Computed values

At the G0W0 from r²SCAN level, thortveitite-type In2Ge2O7 [C2/m] shows a calculated excess of the least direct gap over the band gap by G0W0, before the exciton of 0.00 eV.
According to r²SCAN+rVV10, In2SeTe2 (010) [Cc, monoclinic] has an ionization energy of 5.5 eV.
At the r2SCAN level, Al5IrZr [P4/mmm, tetragonal] shows a shear modulus of 79 GPa and a Young's modulus of 197 GPa.
According to r2SCAN, O4RuTa [Cmmm, orthorhombic] has a volume of 11 Å³ per atom.
According to r2SCAN, A15 PtTi3 (310) has a surface energy of 2.3 J/m².
At the HSE06 level, Na6Zn(SO4)4·2H2O [P-1, triclinic] shows a calculated band gap of 7.2 eV.
According to r2SCAN, scheelite-type O4SrW (001) has an ionization energy of 7.5 eV.
At the r²SCAN+DMFT at 1200 K level, Ge2O7V2 [C2/c, monoclinic] (double counting: following, bands: r2scan, kelvin: 1200) shows a magnetic ions' share of the states at the poorer edge of the gap by DMFT, taken as 0 if there is no gap or a wide band sets it of 84 %.
According to r2SCAN, CuGePSe [Pca21, orthorhombic] has a magnetic moment of 0.0 μB per atom.
According to r2SCAN, cuspidine-type Ga2Gd4O9 (remark: the magnetic order is undecided) has a magnetic moment of 0.0 μB per atom.
According to r2SCAN, Mn3Fe [Immm] (remark: the magnetic order is undecided) has a magnetic moment of 0.0 μB per atom.
According to r2SCAN, TiFeAs [P-62m] has a density of 7.11 g/cm³, an energy above competing phases of 28 meV/atom, a cohesive energy of 4.75 eV/atom and a states at Fermi level of 0.48 per eV per atom.
At the derived from r²SCAN and from the RPA on formation and cohesion (on r²SCAN's orbitals) level, Ca3Pt4Ge4 [Immm] shows an excess of the RPA's formation energy over the functional's of 0.09 eV per atom.
At the AFQMC on the volume (with the RPA's size correction) level, cristobalite-type BAsO4 [I-4] shows a bulk modulus by AFQMC of 53.2 GPa, a volume by AFQMC of 11.39 Å³ per atom and a correction by AFQMC to the volume of -0.3 %. Measurements on it find a bulk modulus of 49 GPa (powder, high-pressure X-ray diffraction) and a volume of 11.26 Å³/atom (diffraction).
At the r²SCAN+U+rVV10 level, the (10-2) surface of MnNbOF5·4H2O [P21] shows a surface energy of 0.4 J/m².
At the r2SCAN level, As2Se2Te (100) [C2/m, monoclinic] shows a surface energy of 0.1 J/m².